Computed values

r2SCAN+rVV10 predicts that tetragonal Cs4IO5 (No. 79) has a site moments (I) of 0.05 μB.
r2SCAN+rVV10 predicts that InSbSe3 (Pnma) has a bulk modulus of 30 GPa.
r2SCAN+U shifted to the HSE06 gap predicts that Zn2Mn3O8 (P63mc) has a refractive index at long wavelengths of 2.38, an electronic permittivity of 5.66, a refractive index at 589 nm of 2.52, a birefringence at long wavelengths of 0.200, a birefringence at 589 nm of 0.226 and a Abbe number of 12.
HSE06 hybrid DFT gives monoclinic BaVF7 (No. 11) a theoretical least direct gap of 4.35 eV and a theoretical band gap with spin-orbit coupling of 4.30 eV.
r2SCAN meta-GGA gives orthorhombic NiPt3Ge2 (No. 72) a colour CIELAB (L*) of 78, a colour CIELAB (a*) of 1, a colour CIELAB (b*) of 5 and a colour CIELAB (C*) of 5.
r2SCAN shifted to the HSE06 gap predicts that tetragonal PdInTaO6 (No. 102) has a theoretical onset above band gap of 0.30 eV, an onset of direct absorption at 10 per μm of 3.18 eV, a direct absorption at 589 nm of 0.00 per μm and an efficiency of an ideal solar cell 0.5 μm thick by direct absorption of 6.8 %.
r2SCAN meta-GGA gives Eu2PdZn (Pmc21) a quadrupole coupling size (Zn) of 13.2 MHz and a highest NQR line (Zn) of 3.64 MHz.
r2SCAN+rVV10 gives orthorhombic HfP2S6 (No. 43) a field gradient Vzz (Hf) of -6.35 ×10²¹ V/m², a field gradient's asymmetry (Hf) of 0.76, a quadrupole coupling size (Hf) of 517 MHz, a highest NQR line (Hf) of 104 MHz, a field gradient Vzz (P) of 0.56 ×10²¹ V/m² and a field gradient's asymmetry (P) of 0.89.
r2SCAN meta-GGA predicts that cubic Mg7TiH16 (No. 225) has a net magnetic moment of 0.0 μB per atom.
r2SCAN+rVV10 gives cubic Rb2SBr6 (No. 225) a bulk over shear modulus of 1.84, a longitudinal sound speed of 2.77 km/s, a transverse sound speed of 1.56 km/s, a mean sound speed of 1.73 km/s, a Debye temperature of 165 K and a minimum lattice thermal conductivity of 0.33 W/(m K).
r2SCAN meta-GGA predicts that tetragonal Fe2VAl (No. 123) has a colour CIELAB (L*) of 81, a colour CIELAB (a*) of 1, a colour CIELAB (b*) of 0.00 and a colour CIELAB (C*) of 1.
r2SCAN meta-GGA gives orthorhombic BaCrO4 (No. 63) a bulk modulus of 44 GPa. When BaCrO4 (Pnma) is measured, the bulk modulus is 53 GPa (high-pressure X-ray diffraction in methanol-ethanol).
r2SCAN+rVV10 gives monoclinic Y6As3TeSe2 (No. 12) a states at Fermi level with spin-orbit coupling of 0.35 per eV per atom.
r2SCAN+rVV10 predicts that cubic ordered ZnTe0.75Se0.25 (No. 215) has an electron density of states mass of 0.16 m_e, an effective density of conduction states at 300 K of 1.6e+18 per cm³, a distance to the next conduction band of 0.94 eV, a hole mass of 0.52 m_e, a hole density of states mass of 1.6 m_e and an effective density of valence states at 300 K of 5.2e+19 per cm³.
r2SCAN meta-GGA predicts that orthorhombic BaPd2Ge (No. 59) has a width of hyperbolic range of 0.35 eV and a mean interband ε2 from 800 to 2500 nm of 22.
r2SCAN meta-GGA predicts that hexagonal Na3Pd3Cd2 (No. 189) has a plasma frequency of 5.12 eV, a rms Fermi velocity of 8.93 ×10⁵ m/s, a resistivity times mean free path of 17.1 ×10⁻¹⁶ Ω m², a lowest plasma frequency of 4.17 eV, a highest plasma frequency of 6.62 eV and a resistivity times mean free path along best axis of 10.4 ×10⁻¹⁶ Ω m².
r2SCAN+rVV10 predicts that orthorhombic BaFe2Se3 (No. 26) has a gap slope with pressure of -38.6 meV/GPa, a theoretical gap slope with log volume of 1.49 eV, a theoretical least direct gap slope with log volume of 1.36 eV, a log moment slope with log volume of 0.20 and a hydrostatic bulk modulus of 38.8 GPa. Experimentally, BaFe2Se3 (Pnma) has a bulk modulus of 33 GPa (powder, synchrotron X-ray diffraction in a diamond anvil cell with helium).
r2SCAN meta-GGA gives ScZrCoZn (P4mm) a bulk modulus of 103 GPa.
r2SCAN+rVV10 gives Mg2InBi (P4/mmm) a mean Bader charge (Mg) of 1.41 e, a mean Bader charge (In) of -1.15 e and a mean Bader charge (Bi) of -1.67 e.
r2SCAN+rVV10 predicts that C4H12N2O8P2Zn2 (P-1) has an elastic constant (C11) of 68.8 GPa, an elastic constant (C12) of 21.8 GPa, an elastic constant (C13) of 27.9 GPa, an elastic constant (C22) of 55.5 GPa, an elastic constant (C23) of 27.0 GPa and an elastic constant (C33) of 80.2 GPa.
r2SCAN meta-GGA predicts that 99Ru Mössbauer spectroscopy of tetragonal Ti3Ru2Pd (No. 123) has an isomer shift against Ru metal (Ru) of 0.05 mm/s, a quadrupole coupling (Ru) of 0.11 mm/s, a field gradient Vzz (Ru) of 1.37 ×10²¹ V/m² and a field gradient's asymmetry (Ru) of 0.00.
r2SCAN meta-GGA predicts that trigonal AcRhTeO6 (No. 149) has a theoretical least direct gap of 2.58 eV and a theoretical band gap with spin-orbit coupling of 2.37 eV.
r2SCAN meta-GGA predicts that tetragonal Sr2Rh3PdGe4 (No. 115) has a plasma frequency of 3.81 eV, a rms Fermi velocity of 3.63 ×10⁵ m/s, a resistivity times mean free path of 13.5 ×10⁻¹⁶ Ω m², a lowest plasma frequency of 2.11 eV, a highest plasma frequency of 4.42 eV and a resistivity times mean free path along best axis of 10.2 ×10⁻¹⁶ Ω m².
r2SCAN meta-GGA gives orthorhombic CaCu2Si (No. 63) a width of hyperbolic range of 0.00 eV and a mean interband ε2 from 800 to 2500 nm of 23.